DFT results

[HSE06, on the structure from r2SCAN] MgVO3 (space group Cmcm): ε∞ = 2.99
[r2SCAN] Heusler Co2ZrSn (space group Fm-3m): maximum local magnetic moment = 1.25 μ_B, magnetization = 0.38 T, spin polarization ratio at the Fermi energy (absolute value) = 100 %, magnetic energy difference ΔE = E_other − EFM (lowest-energy other order) = 119 meV per magnetic atom [measured: saturation moment per atom = 0.4525 μB]
[r2SCAN] LiCoMnO4 (space group P4122): E_form = -1.9 eV/atom
[strained cells' levels (r2SCAN, without spin-orbit coupling)] chalcopyrite-type ZnSnP2: deformation potential constant for holes = 1.7 eV
[r2SCAN+U] Sr6Y3Cu8FeO22 (space group Pmm2): maximum local magnetic moment = 3.22 μ_B, magnetization = 0.00 T, spin polarization ratio at the Fermi energy (absolute value) = 0.00 %, magnetic energy difference ΔE = E_other − EFM (lowest-energy other order) = -34 meV per magnetic atom
[phonons alone in PBEsol, with the spins held in order, at 300 K] Fe6Ga2B (space group P-62m): phonon-limited electron mean free path at 300 K = 9.0 nm, resistivity due to electron-phonon scattering at 300 K = 20.71 μΩ·cm
[r2SCAN] cadmium thiogallate (CdGa2S4): κ_lat along the a axis at 300 K from the phonon Boltzmann equation in r2SCAN = 7.27 W/m·K, κL along b at 300 K (r2SCAN, phonon BTE) = 7.27 W/m·K, phonon thermal conductivity along the c axis at 300 K from r2SCAN Boltzmann transport calculations = 7.21 W/m·K, phonon MFP at 50% of cumulative κL at 300 K from the Boltzmann transport equation with r2SCAN = 125.5 nm, average lattice thermal conductivity κL at 300 K without isotope scattering (Boltzmann transport equation, r2SCAN) = 7.43 W/m·K, four-phonon scattering fraction for heat-carrying modes at 300 K from the Boltzmann transport equation with r2SCAN = 10.9 %
[AMSET without the carriers' screening of phonons (r2SCAN's bands fitted to HSE06's, with spin-orbit coupling)] ordered MgSe0.5S0.5 (space group P-4m2): μe (AMSET, 600 K) = 43 cm² V⁻¹ s⁻¹, maximum n-type power factor at 600 K (AMSET) = 2.9 μW/(cm K²), AMSET-predicted Seebeck coefficient α at 600 K for 10¹⁹ cm⁻³ electron doping = -216 uV/K, peak n-type ZT at 600 K with an assumed lattice thermal conductivity = 0.15, electron drift mobility along the second-best axis at T = 600 K from AMSET = 42 cm² V⁻¹ s⁻¹, polar optical phonon scattering rate of electrons in the pure crystal at 600 K = 137.8 per ps
[Boltzmann equation in r2SCAN+rVV10, with Al's mass set to 69.7] Bi4Al2S9 (space group P-3c1), temperature: 300, mass of: Al, mass: 69.7: r2SCAN Boltzmann-transport lattice thermal conductivity κ_lat at 300 K, averaged over x, y and z, with the mass of one element artificially changed = 1.17 W/m·K, phonon thermal conductivity κph in the highest-κ direction at 300 K, from the Boltzmann equation with r2SCAN and a modified mass for one element = 1.29 W/m·K, lattice thermal conductivity along the least conductive direction at 300 K (BTE, r2SCAN, one element's atomic mass modified) = 1.11 W/m·K, lattice thermal conductivity anisotropy κ_max/κ_min at 300 K with one element's mass changed (BTE, r2SCAN) = 1.17, mean phonon thermal conductivity of the isotopically pure crystal at 300 K from the Boltzmann transport equation in r2SCAN, with the mass of one element altered = 1.18 W/m·K, mean fractional linewidth ⟨Γ/ω⟩ at T = 300 K from the phonon BTE (r2SCAN, one element assigned a different mass) = 4.37 %
[PBEsol] Ba3Ta4O12 (space group Im-3m): modulus of elasticity in shear = 117 GPa, Young's modulus E = 295 GPa
[r2SCAN] Ti2WB2 (space group P4/mbm), (201) surface: surface energy σ = 3.1 J/m²
[HSE06] CeZr7O16 (space group P-4m2): calculated band gap with SOC = 3.88 eV
[r2SCAN+rVV10] CdIn4Sb4S (space group R3m): phonon MFP at 50% of cumulative κL at 300 K from the Boltzmann transport equation with r2SCAN = 128.5 nm, four-phonon scattering fraction for heat-carrying modes at 300 K from the Boltzmann transport equation with r2SCAN = 25.4 %
[r2SCAN] CaGe(BO3)2 (space group R-3): modulus of elasticity in shear = 75 GPa, Young's modulus E = 192 GPa
[r2SCAN] SbO2(OH) (space group P21/c): modulus of elasticity in shear = 34 GPa, Young's modulus E = 86 GPa
[r2SCAN] ordered TbSe0.5S0.5 (space group R-3m): modulus of elasticity in shear = 43 GPa, Young's modulus E = 113 GPa